Calculated properties

With HSE06 hybrid DFT, we obtain for Sr3Ru2O7 in I4/mmm a volume of 13.0 Å³/atom. Experiment gives it a volume of 12.96 Å³/atom (diffraction).